Simulation summary

At the GGA-PBEsol level, AlN2Sc in C2/m shows a theoretical band gap of 0.7 eV.
At the SevenNet-l3i5+D3(BJ) (machine-learned potential) level, Cd2SSe in R3m (biaxially strained by -1% in the (0001) plane) (remark: without LO-TO splitting) shows a highest phonon wavenumber at q = 0 (without LO–TO splitting) of 262 cm^-1.
According to PBE+D3(BJ), VMoS2Se2 in P3m1 (+1.5% biaxial strain in the (0001) plane) has an average volume per atom of 19 A^3/atom.
According to GGA-PBEsol, TiRuIr2O8 in Cmm2 (-0.8% uniaxial strain along [010]) has a DOS within ~0.4 eV of E_F of 0.484 states/eV per atom.
According to optB88-vdW, AuSe2Tl in I-4m2 (biaxially strained by -0.5% in the (001) plane) has an average volume per atom of 27 A^3/atom.
According to PET-OMat-S (machine-learned potential), Sb2Th in P4/nmm (biaxially strained by +1.5% in the (110) plane) has a frequency of the lowest Γ-point optical mode (negative values denote imaginary frequencies) of 44.76 cm^-1.
According to GGA-PBEsol, Ga2NP in P3m1 (50% unlike-species pairs, P3m1 ordering) (remark: doubtful: it includes the strain energy of another functional's geometry) has a ΔE relative to the P3m1 ordered structure (25% unlike pairs) of 19.21 meV/atom.
At the GGA-PBE level, AuCoCr2O4 in C2/m shows an average distance from the Co site to its 2 nearest neighbors of 1.931 angstrom.
According to GGA-PBEsol, CdO8W2Zn in P2 (+4.5% [001]/[010] shear strain) has an elastic strain energy of 4.444 meV/atom and a tangential stress of 2.674 GPa.
At the GW (G0W0@LDA) level, rock-salt SeSr in Fm-3m shows a theoretical minimum direct band gap of 4.046 eV. When it is measured, the smallest direct gap is 4.47 eV (NaCl type, single crystal, 2 K, direct gap at X point).
At the MACE-MPA-0 (machine-learned potential) level, CaO6SrTi2 in P4mm shows an average volume per atom of 12 A^3/atom.
According to GGA-PBE, MoRu in P-6m2 (under biaxial strain of -3.6% in the (0001) plane, other dimensions fixed) has a theoretical band gap of 0.0 eV. Measurements on unstrained Mo0.5Ru0.5 (alloy) find a band gap of 0 eV (a metal, no gap).
At the SevenNet-0 (machine-learned potential) level, SnGe7 in P3m1 (+3% biaxial strain in the (0001) plane) shows an average volume per atom of 26 A^3/atom.
At the GGA-PBE level, HfO4Zr in P-4m2 ([001] axis strained uniaxially by -0.5%) shows an avg. transverse strain ε_T of 0.049 %.
At the DFT-LDA level, CuAu-type NiPt shows a frequency of the lowest Γ-point optical mode (negative values denote imaginary frequencies) of 199.1 cm^-1.
According to GGA-PBE, C15 CaPd2 in Fd-3m (at 3 GPa) has an a of 7.664 angstrom, a mass density of 7.464 g/cm3, an average nearest-neighbor distance of 2.866 angstrom, a shortest Ca–neighbor distance in the first coordination shell of 3.177 angstrom, a d_max from Ca to its first coordination shell of 3.319 angstrom and a dilatation ΔV/V of -2.938 %. Measurements on CaPd2 (C15 Cu2Mg type, Fd-3m) at ambient pressure find a = 7.665 Å.
According to r2SCAN meta-GGA, a two-dimensional structure of S2W (under an in-plane biaxial strain of +1.6%) (remark: without LO-TO splitting) has a highest phonon wavenumber at q = 0 (without LO–TO splitting) of 429 cm^-1.
At the MACE-MPA-0 (machine-learned potential) level, MgPb2S2Se in Imm2 (+0.5% biaxial strain in the (100) plane) shows an average volume per atom of 25 A^3/atom.
At the PBE+U level, FeO8S3Zn in C2 shows a highest spin magnetic moment among all atomic sites of 3.760 μB.
According to r2SCAN meta-GGA, CuI2Na in P4/mmm has a theoretical minimum direct band gap of 1.625 eV.
At the r2SCAN meta-GGA level, Na2MnO3 in C2/m (remark: not the ground state) shows an average volume per atom of 10 A^3/atom.
According to LAK, B2NP in P-3m1 has a DOS within ~0.2 eV of E_F of 0.265 states/eV per atom.
At the r2SCAN meta-GGA level, AuBe in Pm-3m (remark: without LO-TO splitting) shows a highest phonon wavenumber at q = 0 (without LO–TO splitting) of 273 cm^-1.
According to GGA-PBEsol, B3N6Sc2Y in C2 has a m_e* of 0.84 mₑ.
At the PET-MAD-S 1.6 (machine-learned potential) level, AgGeHf in I4/mmm shows a formation energy of -0.4 eV per atom.
At the LAK level, Ag2S3Sb2Te3 in Cm (remark: doubtful) shows a DOS within ~0.2 eV of E_F of 0.142 states/eV per atom.
At the GGA-PBEsol level, rock-salt NY in Fm-3m (remark: doubtful: the gap is so narrow that the bands may be crossed or inverted) shows a theoretical band gap of 0.1 eV. In the lab, NY (Fm-3m) shows a band gap of 1.5 eV.
At the WC level, Cs2YAgF6 in Fm-3m (+4.5% biaxial strain in the (110) plane) shows an average volume per atom of 20 A^3/atom.
According to GGA-PBEsol, C2NbPb in P-3m1 has a formation energy of 0.8 eV per atom.
According to MACE-MPA-0+D3(BJ) (machine-learned potential), ferroelectric NNaO2 ([001] axis strained uniaxially by -0.8%) has an average volume per atom of 13 A^3/atom. In the lab, unstrained NNaO2 (Imm2) shows a volume of 13.92 Å³/atom (diffraction).
At the DFT-LDA level, NiPS3 in C2/m (+0.5% uniaxial strain along [100]) shows a magnetic moment of 0.0 Bohr magnetons per atom.
According to GGA-PBEsol, TiSi in Cmmm (+3% biaxial strain in the (100) plane) (remark: doubtful) has an elastic strain energy of 14.86 meV/atom.